Calculated properties

Calculations on tetragonal Mg3IrAu2(110) surface [P4/mmm] (slab thickness = 6.6 Å) with optB86b-vdW (remark: doubtful: it includes the strain energy of another functional's geometry) yield a surface energy per unit area of 1.4 J/m².

Calculations on MoAl12 [Im-3] with PBEsol (remark: doubtful) yield a near-Fermi-level density of states (DOS, window half-width ≈ 0.4 eV) of 0.319 states/eV per atom.

Calculations on monoclinic Ba2V2O7 [C2/m] with HSE12s yield a calculated bandgap of 5.3 eV. As measured, Ba2V2O7 (P-1) has a band gap of 3.09 eV (powder, UV-visible absorption edge).

With PBEsol, we obtain for tetragonal YFe2Ge2(100) surface [I4/mmm] (slab thickness = 3.9 Å) a near-Fermi-level density of states (DOS, window half-width ≈ 0.2 eV) of 0.878 states/eV per atom, a spin polarization near the Fermi level of -34.83 % and a max. atomic spin moment m_s of 1.556 μ_B.

With N12, we obtain for tetragonal Mn2Ni3Cu [P4/mmm] a near-Fermi-level density of states (DOS, window half-width ≈ 0.4 eV) of 0.679 states/eV per atom, a spin polarization near the Fermi level of -16.04 % and a max. atomic spin moment m_s of 3.379 μ_B.

Calculations on tetragonal Y5PtSe4 [I4/mmm] with PBEsol yield a volume per atom of 23 A^3/atom.

Calculations on the (110) surface of Nb3In [P4/mmm] (7.2 Å film) with HSE06 (remark: doubtful: it includes the strain energy of another functional's geometry) yield a surface energy per unit area of 2.0 J/m².

Calculations on Na2Li2ZrS2O2 [C2/m] with MACE-MPA-0+D3(BJ) (machine-learned potential) yield a volume per atom of 14 A^3/atom.

Calculations on monoclinic Sc4Pt2CuZn [C2/m] with HSE06 yield a calculated bandgap of 0.0 eV.

With MGGAC, we obtain for DyNi2Si2 [I4/mmm] a near-Fermi-level density of states (DOS, window half-width ≈ 0.2 eV) of 0.752 states/eV per atom, a spin polarization near the Fermi level of -31.76 % and a max. atomic spin moment m_s of 4.805 μ_B.

Calculations on a sheet of Li2TeI6 [R-3] (2 layers) with rVV10 yield a calculated bandgap of 1.8 eV.

With SevenNet-l3i5 (machine-learned potential), we obtain for monoclinic HfGeO4 [P2_1/c] an E_f of -2.5 eV per atom.

Calculations on rhombohedral Cd2Zn3S2Se3(11-20) surface [R3m] (slab thickness = 8.0 Å) with BEEF-vdW (remark: doubtful: it includes the strain energy of another functional's geometry) yield a surface energy per unit area of 0.3 J/m².

With PBEsol, we obtain for rhombohedral MgPbS2(11-20) surface [R-3m] (slab thickness = 5.8 Å) a VBM depth below vacuum of 4.3 eV.

Calculations on Zn substituting for Cu in NaCuMnSe2 [Cm] (1 in 6) with r2SCAN+rVV10 (remark: doubtful) yield a total magnetic moment per cell of 0.139 μ_B and a max. atomic spin moment m_s of 4.229 μ_B.

Calculations on W3Ag2 [C2/m] with PBEsol yield an E_f of 0.6 eV per atom.

Calculations on a neutral Sr self-interstitial in tetragonal SrMgAg5 [I-4m2] (28-site supercell) with PBEsol yield a near-Fermi-level density of states (DOS, window half-width ≈ 0.4 eV) of 0.344 states/eV per atom.

Calculations on a neutral Pd vacancy defect in tetragonal Zr4PdAu [P4/mmm] (24-site supercell) with HISS yield a near-Fermi-level density of states (DOS, window half-width ≈ 0.4 eV) of 0.526 states/eV per atom.

With optPBE-vdW, we obtain for monoclinic TiTa2Te4 [C2/m] (remark: doubtful: it includes the strain energy of another functional's geometry) an E_f of -0.4 eV per atom.

Calculations on orthorhombic Ti3Ge [Cmcm] with LDA (remark: without LO-TO splitting) yield a highest optical phonon frequency at Γ of 293 cm-1.

Calculations on orthorhombic Sc4Li2Al3Ga [Amm2] with r2SCAN yield an Al–neighbour distance averaged over the 9 closest atoms of 2.849 Å.

With HSE06, we obtain for tetragonal Ni5Ga2Sb(100) surface [I4/mmm] (slab thickness = 5.6 Å) a near-Fermi-level density of states (DOS, window half-width ≈ 0.2 eV) of 0.397 states/eV per atom.

Calculations on a Bi-on-Te substitution (next to 3 Pb and 3 Sn) in triclinic MgPb3Sn2Te6 [P-1] (1 out of 18) with optB86b-vdW (remark: doubtful: it includes the strain energy of another functional's geometry) yield a substitution energy E_sub of 1.2 eV.

With PBEsol, we obtain for orthorhombic LiAgAl2Sn2Se8 [Imm2] an E_f of -0.6 eV per atom.

With PBEsol, we obtain for monoclinic Sn3Ge4(001) surface [C2/m] (slab thickness 12.8 Å, H-passivated) an electron affinity of 4.0 eV.

Calculations on neutral Pt on the Ga site (site 1 of 3) in tetragonal Sr2PtPd3Ga4 [P-4m2] (relative to the pure elements, supercell of 30 atoms) with PBEsol yield a formation enthalpy of 0.5 eV.

With PBEsol, we obtain for a Sn-on-Zn substitution (5-fold site) in orthorhombic Sr2PdZn3Ga4 [C222] (1 out of 9) an a-axis lattice constant of 6.200 Å, a lattice parameter b of 6.190 Å, a lattice parameter c of 10.49 Å, an average nearest-neighbor distance at the 5-coordinate dopant site of 2.787 Å and an atomic volume change ΔΩ/Ω_0 of 1.972 %.

With SevenNet-l3i5 (machine-learned potential), we obtain for a P-on-N substitution (site 2 of 6) in monoclinic Hf6ZrCN6 [Cm] (1 out of 18) a substitution energy E_sub of 2.1 eV.

With r2SCAN+rVV10, we obtain for a sheet of orthorhombic WSnS4 [Pmmn] (N = 2 layers) a work function of 6.1 eV.

With r2SCAN+rVV10, we obtain for a neutral vanadium vacancy defect in tetragonal V2MoCr [P4/mmm] (relative to the pure elements, supercell of 32 atoms) a formation enthalpy of 3.8 eV.

Calculations on a Cd-on-Mg substitution in cubic MgYNiCu [F-43m] (1 out of 8) with r2SCAN yield an a-axis lattice constant of 6.529 Å, an average nearest-neighbor distance at the 8-coordinate dopant site of 2.857 Å and an atomic volume change ΔΩ/Ω_0 of 0.026 %.

With HLE17, we obtain for monoclinic Ba5Sb2O2 [C2/m] a calculated bandgap of 1.5 eV.